Simulation summary

Compound, Symmetry, Case, measured, Theory, Volume [Å³ per atom]
BaAuSn, P6_3/mmc, -, -, r2SCAN meta-GGA, 32.2
LiCuGa2SeS3, Cm, -, -, r²SCAN+D3(BJ)-ATM, 19.5
Sc2InS, R-3m, -, -, HSE06 hybrid DFT, 20.8
InAlP2, P-4m2, +3% biaxial strain in the (001) plane, -, DFT (PBEsol), 23.3
Ge2C3, C2/m, -, -, DFT (PBEsol), 10.7
BaSrAg4S4, C2/m, -, -, PET-OMAD-S (machine-learned potential), 22.1
MoW3N4, Amm2, -, -, PET-OMAD-S (machine-learned potential), 10.1
CsTiO6I, P312, -, -, DFT (PBEsol), 17.3
BaSrAg2Ge6, Amm2, -, -, DFT (PBEsol), 21.8
GaAl3As4, P3m1, -, -, GFN1-xTB (tight binding), 22.2
Hg5Se3Te2, R3m, -, -, r2SCAN meta-GGA, 31.9
MgCdZn2S4, Cm, -, -, DFT (PBEsol), 21.3
Al5PBi2Sb2, R3m, -0.8% biaxial strain in the (0001) plane, -, DFT (PBEsol), 28.0
In2Se, P-3m1, -, -, DFT-LDA, 25.9
delta-WN, P-6m2, -, volume 10.23 Å³/atom (diffraction), HISS, 9.9
Ca3STe2, P-3m1, -, -, DFT-LDA, 26.9
bcc Mo, -, -, volume 15.57 Å³/atom (diffraction), EAM (force field), 15.6
Ca3BiBrCl2, P4/mmm, -, -, r2SCAN meta-GGA, 31.7
Zn2SiO4, Cmmm, -, Zn2SiO4 (R-3): volume 12.52 Å³/atom (diffraction), rigid-ion Morse (force field), 10.0
Ba3CoO6, C2/m, -, -, HSE06 hybrid DFT, 15.9
In6PAs4Sb, Pmm2, -, -, GFN1-xTB (tight binding), 28.8
Hg3SSe2, P3m1, at 8 GPa, -, HSE06 hybrid DFT, 25.2
CaC2N2Se2, C2/c, -, -, HSE06 hybrid DFT, 19.4
Hf3TaN4, P-6m2, -, -, r²SCAN+SOC, 11.3